{"compound": "orthorhombic Mo₄W₃Ta", "space_group": "Immm", "system": "(010) surface plane, 6.7 Å slab", "method": "PBEsol", "workfunction [eV]": 4.85}
{"compound": "Cu₄Co", "system": "thin (0001)-oriented layer, around 10 Å thick, {111} surface in the parent cubic setting, substitutional Ag on the outermost Cu sites", "method": "PBEsol", "workfunction [eV]": 4.79}
{"compound": "hexagonal InCu₃Au₂", "space_group": "P6̄2m", "system": "(101̄0) surface plane, 17.0 Å slab", "method": "HSE03", "workfunction [eV]": 4.71}
{"compound": "Rh₂Ta", "system": "thin (001)-oriented layer, thickness ≈ 12 Å", "method": "PBEsol", "workfunction [eV]": 4.18}
{"compound": "hexagonal GaV₂C", "space_group": "P6₃/mmc", "system": "(101̄0) surface plane, 5.0 Å slab", "method": "HISS", "workfunction [eV]": 4.70}
{"compound": "tetragonal RuNb₂Ta₂", "space_group": "I4/mmm", "system": "(001) surface plane, 16.3 Å slab", "method": "HISS", "workfunction [eV]": 4.22}
{"compound": "Pt₈V", "system": "thin (110)-oriented layer, t ≈ 12 Å, outermost Pt atoms replaced with Ni", "method": "PBEsol", "workfunction [eV]": 4.72}
{"compound": "rhombohedral Al₂GaNi₄Y", "space_group": "R3̄m", "system": "(112̄0) surface plane, 10.0 Å slab", "method": "HSE06", "workfunction [eV]": 4.35}
{"compound": "tetragonal AuV₈", "space_group": "I4/mmm", "system": "(100) surface plane, 17.7 Å slab", "method": "HISS", "remark": "doubtful: a missing or small moment may come from starting with too little spin, or none", "workfunction [eV]": 3.44}
{"compound": "tetragonal ZnAgTi₄", "space_group": "P4/mmm", "system": "(110) surface plane, 6.2 Å slab", "method": "r2SCAN", "workfunction [eV]": 4.22}
{"compound": "tetragonal IrRu₃Hf₄", "space_group": "I4/mmm", "system": "(100) surface plane, 11.4 Å slab", "method": "PBEsol", "workfunction [eV]": 4.46}
{"compound": "AgPd₆Fe₂", "system": "thin (001)-oriented layer, around 8 Å in thickness, indices relative to the ordered structure's axes", "method": "PBEsol", "workfunction [eV]": 4.41}
{"compound": "Ba2As", "space_group": "Fm-3m", "system": "(110) surface, 16.4 Å film", "method": "vdW-DF2", "workfunction [eV]": 1.17}
{"compound": "Sc2PBi", "space_group": "P63/mmc", "system": "(11-20) surface, 7.6 Å film", "method": "HSE06", "workfunction [eV]": 4.10}
{"compound": "ScAgAs2", "space_group": "P4/nmm", "system": "(100) surface, 9.6 Å film", "method": "HSE06", "workfunction [eV]": 4.62}
{"compound": "In₂Ti₃", "system": "thin (101̄1)-oriented layer, roughly 8 Å in thickness, corresponding to a {411} face of the cubic parent", "method": "HSE06", "remark": "doubtful", "workfunction [eV]": 4.11}
{"compound": "tetragonal AlGaCa₆", "space_group": "I4/mmm", "system": "(100) surface plane, 7.9 Å slab", "method": "vdW-DF3-opt1", "workfunction [eV]": 3.16}
{"compound": "monoclinic AgAu₄", "space_group": "C2/m", "system": "(110) surface plane, 6.9 Å slab", "method": "rMS-RPBEl", "workfunction [eV]": 4.91}
{"compound": "TiCo5", "space_group": "Cmmm", "system": "(100) surface, 7.0 Å film", "method": "PBEsol", "remark": "doubtful", "workfunction [eV]": 4.49}
{"compound": "cubic MnSb₂", "space_group": "Pa3̄", "system": "(001) surface plane, 9.7 Å slab", "method": "HSE06", "remark": "doubtful", "workfunction [eV]": 4.37}
{"compound": "monoclinic RuZr₅", "space_group": "C2/m", "system": "(100) surface plane, 20.5 Å slab", "method": "PBEsol", "workfunction [eV]": 3.54}
{"compound": "rhombohedral Al₂Ag₅", "space_group": "R3̄m", "system": "(101̄1) surface plane, 12.5 Å slab", "method": "N12", "workfunction [eV]": 3.95}
{"compound": "A15 Fe", "space_group": "Pm3̄n", "system": "(001) surface plane, 5.0 Å slab", "method": "r2SCAN", "workfunction [eV]": 3.86, "experiment": "Fe (Im-3m): work function 4.67 eV ((001) face)"}
{"compound": "monoclinic Zn₃CaGe₂", "space_group": "C2/m", "system": "(100) surface plane, 7.2 Å slab", "method": "PBEsol", "workfunction [eV]": 3.83}